First-principles data

Formula	Space group	Case	Method	Remark	Result	expt.
HfZn2Ge	P4/mmm	-	r²SCAN	-	volume 16.1 Å³ per atom	-
Rh5B4	P63/mmc	pressurized to 20 GPa	GGA-PBEsol	-	density of states within about 0.4 eV of the Fermi level 0.300 states/eV per atom	-
Cs2S3	Cmc21	strained +3.6% in shear between [010] and [001]	HSE06@PBE	-	calculated smallest direct gap 2.446 eV	-
Ba3Ti2SnO9	Pmm2	-	vdW-DF2	doubtful	hole mass (harmonic mean over directions) 1.401 m_e	-
InSb	-	-	r²SCAN	-	shear modulus (Hill average) 21.91 GPa; Young's modulus (Hill average) 56.07 GPa; elastic constant C11 62.20 GPa; elastic constant C12 32.43 GPa; elastic constant C44 28.39 GPa; Poisson's ratio (Hill average) 0.279	shear modulus 23 GPa (isotropic average), Young's modulus 61.9 GPa (zincblende, isotropic polycrystal average), C11 67.2 GPa (ZnS type, single crystal, adiabatic), C12 38 GPa, C44 30.2 GPa (single crystal, 300 K), Poisson's ratio 0.298 (isotropic average of measured elastic constants)
rock-salt ScAs	-	-	r²SCAN	without LO-TO splitting	top optical phonon 234 cm⁻¹	-
BaCaZr2O6	P4/mmm	-	GGA-PBE	-	calculated smallest direct gap 3.540 eV	-
Fe6HgSi4	R-3m	-	GGA-PBE	-	lattice constant a 4.977 Å; lattice constant c 19.35 Å	-
CuPt-ordered GaAlAs2	-	+2% isotropic strain within the (0001) plane	PBE+D3(BJ)	-	volume 23.6 Å³ per atom	-
Sn4GeSeTe4	R3m	-1.2% biaxial strain in the (0001) plane	DFT-LDA	-	calculated band gap 0.00 eV	-
LaIr5	P6/mmm	-	revTPSS	-	energy of formation -0.19 eV per atom	-
Au2O	Pn-3m	-	PET-OMAD-S+D3(BJ) (machine-learned potential)	-	elastic constant C11 116.2 GPa; elastic constant C12 121.4 GPa; elastic constant C44 3.82 GPa	-
MoCr2Si6	C222	-0.8% biaxial strain in the (001) plane	GGA-PBE	-	energy relative to the unstrained cell 2.140 meV/atom; mean in-plane stress, positive in tension -3.406 GPa	-
Ag2CuSn	Pm	-1.2% biaxial strain in the (001) plane	GGA-PBEsol	doubtful	energy relative to the unstrained cell 1.418 meV/atom	-
MoVTe4	P-6m2	+0.75% isotropic strain within the (0001) plane	rev-vdW-DF2	-	lattice constant a 3.585 Å; lattice constant c 13.69 Å; density 7.165 g/cm³; mean distance to the nearest neighbour 2.721 Å; shortest distance from Te to its first shell of neighbours 2.703 Å; longest distance from Te to its first shell of neighbours 2.740 Å	-
CuSnAl2S5	P3m1	pressurized to 8 GPa	DFT-LDA	-	density of states within about 0.2 eV of the Fermi level 0.329 states/eV per atom	-
chalcopyrite BeSnAs2	I-42d	-	r²SCAN	-	lowest optical phonon at the zone centre (negative if imaginary) 83.79 cm⁻¹	-
Pd3HgCd3Sn	Pm	+1% isotropic strain within the (100) plane	GGA-PBE	doubtful	energy relative to the unstrained cell 1.438 meV/atom	-
AlB4N5	R3m	-1% biaxial strain in the (10-10) plane	GFN1-xTB (tight binding)	doubtful	mean electron mass 2.30 electron masses	-
SnGeO4	Cmmm	uniaxial [010] strain of +0.75%	GGA-PBE	-	calculated band gap 0.60 eV	-
Mo2S3Se	P3m1	strained +2.4% in shear between [11-20] and [0001]	DFT-LDA	doubtful	mean electron mass 0.52 electron masses	-
Al2TiO5	Cmc21	uniaxial [010] strain of +1%	GGA-PBEsol	doubtful	mean electron mass 2.95 electron masses	-
NaMoSO	R3m	+2% isotropic strain within the (0001) plane	r2SCAN+D3(BJ)-ATM	-	density of states within about 0.2 eV of the Fermi level 0.419 states/eV per atom; mean Fermi velocity 4.558 10⁵ m/s; energy relative to the unstrained cell 7.174 meV/atom; mean in-plane stress, positive in tension 4.104 GPa	-
tetragonal PbTiO3	P4mm	uniaxial ε_[001] = +1.6%, ε⊥ = 0	PET-OMat-S (machine-learned potential)	without LO-TO splitting	top optical phonon 763 cm⁻¹	unstrained PbTiO3 (tetragonal, P4mm): highest zone-centre phonon 794 cm⁻¹ (single crystal, A1(LO3) mode, Raman)
PtO2	-	two-dimensional structure	HSE	-	electron affinity 5.08 eV	-
Li4BN2Cl	P4/mmm	-	GGA-PBEsol	-	density 1.238 g/cm³; mean distance to the nearest neighbour 1.873 Å; lattice constant a 4.186 Å; lattice constant c 7.812 Å; mean distance from the Li site to its 2 nearest neighbours 2.094 Å	-
MnSe	R-3m	+2% isotropic strain within the (0001) plane	GGA-PBE	-	strain normal to the (0001) plane -1.782 %	-
BaSrHf2O6	Cmmm	-	MACE-MPA-0 (machine-learned potential)	-	bulk modulus 154 GPa	-
stishovite (SiO2)	P42/mnm	at 8 GPa	BLYP+D3	-	mean electron mass 0.50 electron masses	SiO2 (amorphous): electron mass 0.5 m_e (film, tunnelling effective mass, thermally grown thin oxide, Fowler-Nordheim tunnelling)
RhAl3	P-6m2	in the unit cell of CoAl3	GGA-PBE	-	calculated band gap 0.00 eV	-
Mg2ZnO3	Immm	-1.6% isotropic strain within the (010) plane	GGA-PBEsol	without LO-TO splitting	top optical phonon 517 cm⁻¹	-
spinel MgRh2O4	-	uniaxial [001] strain of -2%	HSE06@PBE	doubtful: the step to a band edge, which was taken from another method's bands, may not hold here	calculated band gap 2.87 eV	-